First-principles data

compound; space group; system; method; result; experiment
NiAs-type AlAs; -; -; r²SCAN; V/N 18.1 A^3/atom; AlAs (F-43m): volume = 22.67 Å³/atom (diffraction)
Ba₂SbCl; R3̄m; -; PBE0@PBE; calculated electronic band gap 2.02 eV; -
CsCoS₂; Immm; uniaxial ε_[001] = -3.6%, ε⊥ = 0; r²SCAN; "DOS within ~0.2 eV of EF 0.429 states/eV per atom; spin polarization near EF 59.42 %; maximum atom-resolved spin moment 2.499 Bohr magnetons; total energy per atom referenced to zero strain 3.124 meV atom⁻¹; axial stress under uniaxial loading (tensile positive) -0.960 GPa"; -
PdInSn; P6₃mc; -; mBEEF; DOS within ~0.2 eV of EF 0.350 states/eV per atom; -